Q: What does DFT-LDA give for tetragonal CeCoIn5 in P4/mmm?
A: The isotropic modulus of rigidity is 48.6 GPa, the E_iso is 123 GPa, the ν_iso is 0.263, the single-crystal elastic constant C11 is 153 GPa, the single-crystal elastic constant C12 is 48.4 GPa and the single-crystal elastic constant C13 is 56.0 GPa.

Q: What does RPA give for B1 lithium bromide (using the r²SCAN-relaxed structure)?
A: The formation energy from the elements is -1.8 eV per atom.
In experiments on LiBr (Fm-3m), the formation enthalpy is -83.9 kcal/mol, or -1.82 eV/atom (NaCl type, 298 K).

Q: What does G0W0 from r²SCAN with spin-orbit coupling give for monoclinic manganese thiophosphate in C2/m (after r2SCAN+rVV10 structural relaxation)?
A: The calculated E_g is 3.1 eV.
When MnPS3 (C2/m) is measured, the optical gap is 3.0 eV (monoclinic).

Q: What does DFT (r2SCAN) give for monoclinic NbS2Cl2 in C2/m?
A: The calculated E_g is 1.7 eV.
When it is measured, the band gap is 1.89 eV (single crystal, 298 K, indirect, optical absorption).

Task: estimate the DFT (r2SCAN) result for orthorhombic iron(II) metasilicate in Pbca.
Answer: compression modulus 87 GPa
When it is measured, the bulk modulus is 101 GPa (295 K, Voigt-Reuss-Hill average of measured elastic constants).

Q: What does MS2 give for orthorhombic Ba2YInTe5 in Cmc2_1?
A: The length of lattice vector a is 4.554 Å, the b-axis length is 20.342 Å and the cell length c is 14.138 Å.
Experiment gives it a = 4.514, b = 20.087, c = 14.093 Å (153 K, diffraction, on the paper's own axes).

Q: What does HSE06+D3 give for orthorhombic lanthanum scandium oxide?
A: The length of lattice vector a is 5.732 Å, the b-axis length is 8.006 Å and the cell length c is 5.618 Å.
Experimentally, LaScO3 (Pnma) has a = 5.794, b = 8.095, c = 5.678 Å (295 K, on the paper's own axes).

Task: estimate the DFT (PBEsol) result for cubic diindium trioxide (using the r²SCAN-relaxed structure) (remark: on the structure from r²SCAN, of the electrons alone, at long wavelengths).
Answer: refractive index 2.22 and double refraction 0.000
Experiment gives it a refractive index of 2.093 (cubic, at 589 nm).

Q: What does r²SCAN+D4 give for tetragonal Li2PbGeS4 in I-42m?
A: The average volume per atom is 21 A^3/atom.

Q: What does B3LYP give for cubic Laves phase LuIr2?
A: The formation energy from the elements is -1.0 eV per atom.

Q: What does AM05 give for ScCu2 in I4/mmm?
A: The average volume per atom is 15 A^3/atom.

Task: estimate the SCAN result for α-titanium.
Answer: longitudinal sound velocity 6.41 km s⁻¹, transverse speed of sound 3.41 km s⁻¹ and θ_D 439 K
When it is measured, the longitudinal speed of sound is 5.99 km/s (298 K), the transverse speed of sound is 3.12 km/s (at room temperature) and the Debye temperature is 420 K (hcp, determined near 4 K).

Task: estimate the hybrid DFT (HSE06) result for hexagonal NbCo3 in P6_3mc.
Answer: average volume per atom 13 A^3/atom

Q: What does HISS give for triclinic La4Cu6MnS10 in P-1 (using the r²SCAN-relaxed structure)?
A: The calculated smallest direct gap is 2.88 eV.

Task: estimate the BLYP result for cubic HoNiSb in F-43m.
Answer: average volume per atom 22 A^3/atom
In the lab, it shows a volume of 20.74 Å³/atom (diffraction).

Task: estimate the hybrid DFT (HSE06) result for C15 ZrMo2.
Answer: magnetic moment per atom 0.1 μ_B/atom

Q: What does optB88-vdW give for C15 NbCr2 in Fd-3m?
A: The length of lattice vector a is 6.930 Å.
Experimentally, NbCr2 (Fd-3m) has a = 6.971 Å (MgCu2 type).

Q: What does revPBE give for orthorhombic perrhenic anhydride in P2_12_12_1 (remark: it relaxed far from the starting structure)?
A: The average volume per atom is 21 A^3/atom.
Experimentally, it has a volume of 14.38 Å³/atom (diffraction).

Q: What does DFT (r2SCAN) give for tetragonal yttrium(III) phosphate?
A: The formation energy from the elements is -3.3 eV per atom.

Q: What does BLYP give for cubic lithium hydride in Fm-3m (remark: of the electrons alone, at long wavelengths)?
A: The refractive index is 1.98 and the double refraction is 0.000.
In the lab, it shows a refractive index of 1.9847 (at 589.2 nm, 298 K, prism refraction).

Task: estimate the r²SCAN+D3 result for gillespite (BaFeSi4O10) (remark: D3 may have made this false).
Answer: single-crystal elastic constant C33 96.5 GPa, single-crystal elastic constant C44 20.1 GPa and single-crystal elastic constant C66 46.3 GPa

Task: estimate the HSE06+D3 result for half-Heusler titanium cobalt antimonide.
Answer: magnetic moment per atom 0.0 μ_B/atom

Q: What does DFT (r2SCAN) give for rhombohedral tetraboron carbide?
A: The formation energy from the elements is 0.0 eV per atom.
Experiment gives B4C (R-3m) a formation enthalpy of -71.1 kJ/mol (298.15 K).

Task: estimate the DFT (PBEsol) result for cubic Ba4Au3Ge20 in Pm-3n.
Answer: formation energy from the elements -0.4 eV per atom